Simulation summary

wurtzite-stannite Cu$_2$CdSiS$_4$, gallium-for-cadmium substitution (Ga$_\text{Cd}$), 1 of 4 replaced by DSH → calculated widest band gap in the vicinity of the Fermi level 1.232 eV, calculated E$_{LUMO}$ − E$_{HOMO}$ 0.736 eV, total spin moment m$_s$ of the cell 1 μB, largest on-site spin moment 0.263 μB; vs lab value: undoped Cu2CdSiS4 (Pmn21): optical gap 2.52 eV (at an unstated temperature, by diffuse reflectance spectroscopy)
Cd$_2$ZnSeTe$_2$ (space group Cm), phosphorus-for-selenium substitution (P$_\text{Se}$), 1 of 6 replaced by LDA → calculated widest band gap in the vicinity of the Fermi level 0.542 eV, calculated E$_{LUMO}$ − E$_{HOMO}$ 0.000 eV